Calculated properties

monoclinic Mo1 S4 Ta1 (space group Pm, no. 6), -1.2% biaxial strain in the (001) plane by PBE+D3(BJ) => V/N 17.4 Å³/atom
monoclinic Ge1 O4 Si1 (space group P2/c, no. 13) by DFT-PBE => V/N 8.7 Å³/atom
orthorhombic strontium titanate (space group Amm2, no. 38), at 6 GPa by DFT-PBEsol => V/N 11.5 Å³/atom; vs experiment: SrTiO3 (Pm-3m) at ambient pressure: volume 11.85 Å³/atom (diffraction)
monoclinic B3 Ga4 P7 (space group Cm, no. 8) by DFT (LDA) => V/N 15.9 Å³/atom
Ag6SiSb (space group Pmm2) by DFT-PBEsol => V/N 17.4 Å³/atom
hexagonal Hf3 Pt1 (space group P6_3/mmc, no. 194), at 10 GPa by SevenNet-0 (machine-learned potential) => V/N 18.7 Å³/atom
monoclinic O6 Si2 Sn1 (space group C2, no. 5), -1% uniaxial strain along [001] by DFT-PBEsol => V/N 14.1 Å³/atom
tetragonal C2 Ca3 Cd2 Hf3 (space group P-4m2, no. 115), +1.5% biaxial strain in the (001) plane by CHGNet 0.3.0 (machine-learned potential) => V/N 21.6 Å³/atom
cubic rubidium sulfide, -2% biaxial strain in the (001) plane by DFT-r2SCAN => V/N 38.2 Å³/atom; vs experiment: unstrained Rb2S (Fm-3m): volume 37.31 Å³/atom (diffraction)
orthorhombic Ga2 N1 P1 (space group Ima2, no. 46), C2 order by DFT-PBEsol => V/N 15.5 Å³/atom
ZnCr2O4 (space group I41/amd), +2.25% biaxial strain in the (001) plane by DFT-PBEsol => V/N 10.3 Å³/atom; vs experiment: unstrained ZnCr2O4 (Fd-3m): volume 10.32 Å³/atom (298 K, diffraction)
PtCdPb (space group P-43m) by SevenNet-l3i5 (machine-learned potential) => V/N 24.8 Å³/atom
monoclinic Cd3 Mg1 Te4 (space group Cm, no. 8), +2.4% biaxial strain in the (010) plane by PET-OMat-S (machine-learned potential) => V/N 36.8 Å³/atom
hexagonal I1 In2 P1 (space group P-6m2, no. 187), at 1 GPa by rev-vdW-DF2 => V/N 35.6 Å³/atom
tetragonal Mo2 W1 (space group I4/mmm, no. 139) by DFT-PBE => V/N 15.9 Å³/atom
cubic Ru1 Si2 (space group Fm-3m, no. 225) by PW91 => V/N 15.4 Å³/atom